DFT results

| Compound | Space group | Case | Method | Remark | Result | measured |
|---|---|---|---|---|---|---|
| GaAl3N4 | Amm2 | -1% uniaxial strain parallel to [100] | evGW0@PBEsol | - | calculated smallest direct gap 4.803 eV | Al0.75Ga0.25N (alloy, wurtzite, P63mc): band gap 5.25 eV (film, 300 K, deep-UV photoluminescence) |
| NaAlAsH | P63mc | P = 3 GPa | PBE0 | - | calculated smallest direct gap 4.258 eV | - |
| Cd2Zn2S3Te | R3m | (0001)-plane biaxial strain: -1% | HSE06 | - | calculated smallest direct gap 0.440 eV | - |
| ZnHgTe2 | P-4m2 | - | PBEsol | doubtful: the gap is so narrow that the bands may be crossed or inverted | calculated smallest direct gap 0.070 eV | - |
| Zn3In2O6 | R3m | (0001)-plane biaxial strain: +3% | mBJ | - | calculated smallest direct gap 2.191 eV | unstrained Zn3In2O6 (lamellar, wurtzite-type ZnO slabs interspersed with InO3 lamella, R-3m): band gap 2.6 eV |
| NaBaAgSnS4 | I-4 | P = 3 GPa | mTASK | - | calculated smallest direct gap 2.740 eV | - |
| CsBaCO3F | P-6m2 | - | HSE06 | - | calculated smallest direct gap 5.921 eV | - |
| LaAlSeS | Pm | (001)-plane biaxial strain: +1.6% | HISS | - | calculated smallest direct gap 1.670 eV; energy relative to the unstrained cell 4.715 meV/atom; mean in-plane stress, positive in tension 1.969 GPa | - |